Computed values

According to r2SCAN, Zn2AlGe2As5 (C2) has a net moment of 0.00 μB per atom.
At the r2SCAN level, intermetallic ThCuSn (P63/mmc) shows a density of 9.65 g/cm³, an energy above competing phases of 16 meV/atom, a cohesive energy of 4.87 eV/atom and a states at Fermi level of 0.93 per eV per atom.
According to r2SCAN+rVV10, Bi2NBr2F (P-4m2) has a volume of 21.3 Å³ per atom.
According to r2SCAN+rVV10, BaSnSiS4 (P21) has a volume of 25.2 Å³ per atom.
At the r2SCAN+U+rVV10 level, chromium(II,III) fluoride (C2/c) shows an energy of formation of -2.88 eV per atom.
At the r2SCAN+U level, Cu5Co2O7 (C2/m) shows an energy of formation of -0.91 eV per atom.
At the r2SCAN+U+rVV10 level, the manganese tin iodide MnSnI4 (C2/m) shows a volume of 37.6 Å³ per atom.
Experiment gives EuCd2P2 (P-3m1) a saturation moment per atom of 1.38 μB (trigonal CaAl2Si2-type, 1.8 K, magnetometry). At the r2SCAN level, EuCd2P2 (P-3m1) shows a net moment of 1.40 μB per atom.
At the PBE level, Rb2LiYH6 (Fm-3m) shows an energy of formation of -0.26 eV per atom.
According to PBE, wolframite-type magnesium molybdate has a density of 4.54 g/cm³, an energy above competing phases of 47 meV/atom and a cohesive energy of 5.66 eV/atom.
At the r2SCAN level, intermetallic TiMoSn4 (I4/mcm) shows a density of 7.90 g/cm³, a cohesive energy of 3.99 eV/atom and a states at Fermi level of 0.318 per eV per atom.
According to r2SCAN+U, the barium chromium fluoride Ba2CrF6 (I4/mmm) (remark: the magnetic order is undecided) has a largest atomic moment of 3.08 μB, a magnetisation of 0.33 T and a lead of parallel spins over the best other order of 0.2 meV per magnetic atom.